Calculated properties

compound & symmetry & case & functional & volume [Å³ per atom] & experiment \\
\hline
orthorhombic strontium calcium copper oxide SrCaCuO$_{3}$ & Imm2, orthorhombic & - & DFT (r2SCAN) & 13.5 & - \\
cubic ordered Zr$_{0.5}$Ti$_{0.5}$Zn & Fm$\bar{3}$m, cubic & - & DFT (r2SCAN) & 16.8 & - \\
orthorhombic WB$_{2}$ (tungsten diboride) & Imma, orthorhombic & - & DFT (PBE) & 8.9 & WB2 (P6/mmm): volume = 8.03 Å³/atom (diffraction) \\
orthorhombic CsSnCl$_{3}$ (caesium tin chloride) & Pnma, orthorhombic & no spin & r2SCAN+rVV10 & 33.4 & CsSnCl3 (Pm-3m): volume = 33.35 Å³/atom (diffraction) \\
tetragonal sodium manganese thallium arsenide NaMn$_{2}$TlAs$_{2}$ & P4/nmm, tetragonal & - & DFT (r2SCAN) & 22.5 & - \\
spinel MgIn2O4 & Fd-3m & - & DFT (r2SCAN) & 12.8 & - \\
HfWO5 & P-1 & - & DFT (PBE) & 12.6 & - \\
rhombohedral lithium bismuth sulfide LiBiS$_{2}$ & R$\bar{3}$m, rhombohedral & - & r2SCAN+D4 & 21.2 & - \\